Simulation summary

fluorite-type AuIn2, +1.6% (001) biaxial strain by r2SCAN -> D(E) averaged from about 0.2 eV below to about 0.2 eV above E_F 0.335 states/eV per atom, ⟨v_F⟩ 11.95 10⁵ m/s, total energy per atom referenced to zero strain 1.941 meV per atom, average in-plane stress (tensile positive) 1.196 GPa
TiCoCu2 in P4mm by PBE (remark: doubtful) -> D(E) averaged from about 0.2 eV below to about 0.2 eV above E_F 0.571 states/eV per atom
fluorite-type Ga2Pt by LDA -> D(E) averaged from about 0.2 eV below to about 0.2 eV above E_F 0.373 states/eV per atom, ⟨v_F⟩ 10.71 10⁵ m/s
cubic O3Re in No. 221, at a pressure of 20 GPa by rev-vdW-DF2 (remark: doubtful) -> D(E) averaged from about 0.2 eV below to about 0.2 eV above E_F 0.209 states/eV per atom
body-centered cubic Rb, under biaxial strain of +2.4% in the (111) plane, other dimensions fixed by vdW-DF-cx -> D(E) averaged from about 0.2 eV below to about 0.2 eV above E_F 0.750 states/eV per atom, ⟨v_F⟩ 8.295 10⁵ m/s, direction-averaged Drude plasma frequency 4.342 eV, ω_p (basal plane) 4.347 eV, unscreened plasma frequency along c 4.333 eV, directionally averaged resistivity–mean free path product 22.66 10⁻¹⁶ Ω m²; vs expt.: unstrained Rb (Im-3m): plasma energy 3.65 eV (from optical plasma edge, core polarisation neglected)
CSnTi2 MAX phase in No. 194 by PBE -> D(E) averaged from about 0.2 eV below to about 0.2 eV above E_F 0.437 states/eV per atom
Ca3SnN in Pm-3m by PBEsol -> D(E) averaged from about 0.2 eV below to about 0.2 eV above E_F 0.725 states/eV per atom, direction-averaged Drude plasma frequency 2.979 eV, directionally averaged resistivity–mean free path product 18.57 10⁻¹⁶ Ω m²
hcp Zn in P63/mmc, at 20 GPa by r2SCAN -> D(E) averaged from about 0.2 eV below to about 0.2 eV above E_F 0.165 states/eV per atom, ⟨v_F⟩ 11.96 10⁵ m/s, direction-averaged Drude plasma frequency 7.954 eV, ω_p (basal plane) 7.181 eV, unscreened plasma frequency along c 9.309 eV, directionally averaged resistivity–mean free path product 11.29 10⁻¹⁶ Ω m²; vs expt.: Zn (P63/mmc) at ambient pressure: plasma energy 10.01 eV, plasma energy 10 eV
Zr2RuB in P63/mmc by LDA -> D(E) averaged from about 0.2 eV below to about 0.2 eV above E_F 0.852 states/eV per atom
L12 In3Y, -4.5% (001) biaxial strain by WC -> D(E) averaged from about 0.2 eV below to about 0.2 eV above E_F 0.511 states/eV per atom
LaZn in No. 221 by LDA -> D(E) averaged from about 0.2 eV below to about 0.2 eV above E_F 0.972 states/eV per atom, ⟨v_F⟩ 4.666 10⁵ m/s
γ′-Co3Ta, +2% strain along the [001] axis, no transverse cell relaxation by PBE -> D(E) averaged from about 0.2 eV below to about 0.2 eV above E_F 1.038 states/eV per atom, ⟨v_F⟩ 2.365 10⁵ m/s, total energy per atom referenced to zero strain 5.415 meV per atom, tension-positive uniaxial stress 7.104 GPa
hcp Li in No. 194 by PBE -> D(E) averaged from about 0.2 eV below to about 0.2 eV above E_F 0.488 states/eV per atom, ⟨v_F⟩ 7.644 10⁵ m/s
Mo, +3% strain along the [111] axis, no transverse cell relaxation by r2SCAN -> D(E) averaged from about 0.2 eV below to about 0.2 eV above E_F 0.573 states/eV per atom, ⟨v_F⟩ 8.232 10⁵ m/s, direction-averaged Drude plasma frequency 8.341 eV, ω_p (basal plane) 8.320 eV, unscreened plasma frequency along c 8.383 eV, directionally averaged resistivity–mean free path product 6.537 10⁻¹⁶ Ω m²; vs expt.: Mo (Im-3m): product of resistivity and mean free path 6.2 10⁻¹⁶ Ω m² (film, 295 K, by Fuchs' model, Fuchs-Sondheimer fit of resistivity against thickness); unstrained Mo (Im-3m): plasma energy 7.2 eV (295 K, Drude fit), plasma energy 7.5 eV, plasma energy 7.46 eV (by Drude fit to optical constants)
A15 GeMo3 by r2SCAN -> D(E) averaged from about 0.2 eV below to about 0.2 eV above E_F 0.496 states/eV per atom
CVZr in No. 160 by revPBE -> D(E) averaged from about 0.2 eV below to about 0.2 eV above E_F 0.825 states/eV per atom, ⟨v_F⟩ 3.071 10⁵ m/s